Computed values

hexagonal WMoSe4 [P-6m2, #187] by LDA -> computed E_gap 0.75 eV [measured: Mo0.5W0.5Se2 (monolayer, P63/mmc): optical gap = 1.57 eV (monolayer, 300 K, photoluminescence)]
HfSn3Se4S4 [R-3m], 2 + 2 superlattice by MACE-MPA-0 (machine-learned potential) -> bulk modulus K 31 GPa
MgSn2I3Br3 [P31m], 1 + 1 superlattice by LDA -> harmonic average of the effective mass of holes over crystal directions 0.458 m_e
rutile tin dioxide [P4_2/mnm, #136] by LDA -> bulk modulus K 195 GPa [measured: bulk modulus = 203 GPa (polycrystal, 293 K, adiabatic)]
monoclinic magnesium metasilicate (MgSiO3) [C2/m, #12] by GGA-PBE -> average bond length from Mg to its 6 closest atoms 2.137 Å
cubic BaTaO3 [Pm-3m, #221] by GGA-PBEsol -> formation energy -2.99 eV per atom
hexagonal strontium digermanide (SrGe2) [P6/mmm, #191] by LDA -> ρ 5.369 g/cm^3, mean nearest-neighbour (NN) spacing 2.797 Å, a 4.384 Å, unit-cell parameter c 4.328 Å, average bond length from Sr to its 12 closest atoms 3.330 Å
rutile TiO2 [P42/mnm] by r²SCAN -> atomic volume 10.5 A^3/atom [measured: volume = 10.41 Å³/atom (diffraction)]
monoclinic Ti5Nb [Cm, #8] by GGA-PBEsol -> DOS within ~0.4 eV of E_F 1.380 states/eV per atom
orthorhombic ZrSnHf2O8 [Cmmm, #65], superlattice, 1/1 stacking by HSE06@PBE -> computed E_gap 4.52 eV
tungsten ditelluride (WTe2), 2D sheet, two monolayers stacked with a 180° twist, tellurium over hollow sites by rev-vdW-DF2 -> a 3.539 Å, mean nearest-neighbour (NN) spacing 2.733 Å, geometric thickness (center to center of the outermost atoms) 10.96 Å, centre-to-centre interlayer spacing 7.335 Å
Nb2AsP [Pmn21], 2 + 2 superlattice by MACE-MPA-0 (machine-learned potential) -> Hill shear modulus 101.0 GPa, Young's modulus (Voigt–Reuss–Hill average) 258.1 GPa, polycrystalline Poisson's ratio ν (Hill average) 0.279, v_L (polycrystal) 6.690 km/s, transverse acoustic velocity v_T in polycrystalline form 3.706 km/s, Debye characteristic temperature from elastic data 483.1 K
hexagonal Ba2Ag2BiAs [P-6m2, #187], superlattice, 1/1 stacking by GGA-PBEsol -> computed E_gap 0.00 eV
orthorhombic AlInGa2Sb4 [P222_1, #17], superlattice, 2/2 stacking by r²SCAN -> formation energy 0.06 eV per atom
monoclinic Co2NiCu [P2/m, #10] by GGA-PBE -> computed E_gap 0.00 eV
cadmium chloride (CdCl2), 2D sheet by SCAN (remark: doubtful: it includes the strain energy of another functional's geometry) -> formation energy -1.31 eV per atom